We ran HSEsol on B2 AuEr and found that its mean atomic volume is 21.7 Å³/atom. Measurements on AuEr (Pm-3m) find a volume of 22.08 Å³/atom (diffraction).
We ran r2SCAN+D3 on ZnEr₂BaO₅ [#62] and found that its mean atomic volume is 13.3 Å³/atom. Experiment gives ZnEr2BaO5 (Pnma) a volume of 13.72 Å³/atom (diffraction).
We ran BEEF-vdW on Sm4GaSbS9 [Aea2] and found that its mean atomic volume is 23.6 Å³/atom. Experiment gives it a volume of 22.52 Å³/atom (293 K, diffraction).
We ran PBE0 on YGa [Cmcm] and found that its mean atomic volume is 24.0 Å³/atom. As measured, YGa (Cmcm) has a volume of 23.79 Å³/atom (diffraction).
When L12 PbPd₃ is calculated with PBE+D3, the mean atomic volume is 16.6 Å³/atom. Experimentally, it has a volume of 16.16 Å³/atom (diffraction).
We ran HSE on fluorite-type LaH2 [Fm-3m] and found that its mean atomic volume is 15.0 Å³/atom. Experiment gives it a volume of 15.17 Å³/atom (diffraction).
We ran r2SCAN-L on zinc blende CuI and found that its mean atomic volume is 27.7 Å³/atom. Measurements on it find a volume of 27.74 Å³/atom (diffraction).
When PbSiO3 [P2/c] is calculated with HSE, the mean atomic volume is 15.3 Å³/atom. In experiments on PbSiO3 (P2/c), the volume is 14.93 Å³/atom (diffraction).
When 1T-CrTe₂ [#164] is calculated with r2SCAN+rVV10, the mean atomic volume is 26.0 Å³/atom.
When cubic perovskite NiKF₃ is calculated with HSEsol, the mean atomic volume is 12.5 Å³/atom.
We ran DFT-LDA on tetragonal MoBaO₄ and found that its mean atomic volume is 15.7 Å³/atom. Experimentally, it has a volume of 16.67 Å³/atom (298 K, diffraction).
We ran HSE06+D3 on Bi₂I₄O₁₃ [#19] and found that its mean atomic volume is 15.2 Å³/atom. Experimentally, it has a volume of 15.62 Å³/atom (163 K, diffraction).
When monoclinic Al₂SrO₄ is calculated with r2SCAN0, the mean atomic volume is 13.5 Å³/atom. In the lab, it shows a volume of 13.71 Å³/atom (diffraction).
We ran vdW-DF3-opt2 on CsCl-type CoHf and found that its mean atomic volume is 15.2 Å³/atom. In the lab, it shows a volume of 15.84 Å³/atom (diffraction).
We ran DFT-LDA on α-Zn3P2 [P42/nmc] and found that its mean atomic volume is 17.3 Å³/atom. Measurements on Zn3P2 (P42/nmc) find a volume of 18.59 Å³/atom (diffraction).
When Ti₂La₂O₇ [#4] is calculated with DFT-LDA, the mean atomic volume is 12.1 Å³/atom. In experiments on it, the volume is 12.65 Å³/atom (diffraction).
We ran r2SCAN0 on ZnAs [#61] and found that its mean atomic volume is 19.3 Å³/atom. In the lab, it shows a volume of 19.49 Å³/atom (300 K, diffraction).
When spinel CdFe2O4 [Fd-3m] is calculated with r²SCAN, the mean atomic volume is 11.8 Å³/atom.
When tetragonal CsO₂ [#139] is calculated with revPBE+D3, the mean atomic volume is 25.0 Å³/atom. Measurements on it find a volume of 24.55 Å³/atom (diffraction).
When ZnNa₂Ge₂Se₆ [#140] is calculated with GGA-PBE, the mean atomic volume is 27.7 Å³/atom. Experiment gives it a volume of 25.62 Å³/atom (293 K, diffraction).
When marcasite-type RuP₂ is calculated with HSEsol, the mean atomic volume is 14.0 Å³/atom. Experimentally, it has a volume of 14.42 Å³/atom (diffraction).
We ran rVV10 on calcium ferrite-type In₂SrO₄ and found that its mean atomic volume is 13.9 Å³/atom. As measured, it has a volume of 13.10 Å³/atom (diffraction).
When α-BeCl₂ [#72] is calculated with GGA-PBE, the mean atomic volume is 29.8 Å³/atom. Experiment gives it a volume of 22.58 Å³/atom (diffraction).
We ran LAK on AlPd₂ [#62] and found that its mean atomic volume is 15.2 Å³/atom.